r²SCAN run on HfSiO4 (I41/amd) finished: mean atomic volume = 11 A^3/atom; vs lab value: volume 10.73 Å³/atom (diffraction)